DFT results

gadolinium cobalt carbide GdCoC (space group #131)
functional: r²SCAN
volume: 15.7 A^3/atom

lanthanum gadolinium yttrium oxide La2GdYO6 (space group #6)
functional: r²SCAN
E_form: -3.71 eV atom⁻¹

Li3SbSe4 (space group #215)
functional: derived from HSE06, and from the study of doping limits (r2SCAN+rVV10, against HSE06's band edges)
Fermi energy range ΔE_F between the two doping limits: 1.70 eV

ZnTe, doped with 10^17.75 cm⁻³ Li, grown at 1000 °C with anion share 0.2
functional: r2SCAN
log10 hole carrier concentration (cm-3): 18.14
log10 of the compensating charge concentration in cm⁻³: 15.31
decimal logarithm of the solubility in atoms per cubic centimetre: 20.57
solute supersaturation Δμ: -0.855 eV

titanium copper germanide Ti3Cu2Ge3 (space group #193)
functional: r²SCAN
E_form: -0.33 eV atom⁻¹

yttrium iridium platinum arsenide Y5IrPt2As2 (space group #63), NSP calculation
functional: r2SCAN+rVV10
volume: 22.9 A^3/atom

C15 Laves phase Pd2Ba
functional: r2SCAN+rVV10
net spin moment: 0.00 μB/atom

calcium hydroxide (space group #164)
functional: r²SCAN
volume: 10.8 A^3/atom
expt.: volume 10.96 Å³/atom (diffraction)

tantalum oxynitride (space group #4)
functional: r²SCAN
volume: 10.9 A^3/atom
expt.: TaON (P21/c): volume 10.76 Å³/atom (diffraction)

lead iodide (space group #160)
functional: r2SCAN+rVV10
volume: 42.1 A^3/atom
expt.: PbI2 (R-3m): volume 41.84 Å³/atom (diffraction)

pyrite-type NiSe2 (space group Pa-3)
functional: r2SCAN+rVV10
volume: 17.9 A^3/atom
expt.: volume 17.67 Å³/atom (diffraction)

Ni32Ge8Si8C (space group #6), NSP calculation
functional: r²SCAN
density ρ: 7.99 g/cm3
cohesive energy per atom: 4.91 eV atom⁻¹
DOS at E_F: 0.26 per eV per atom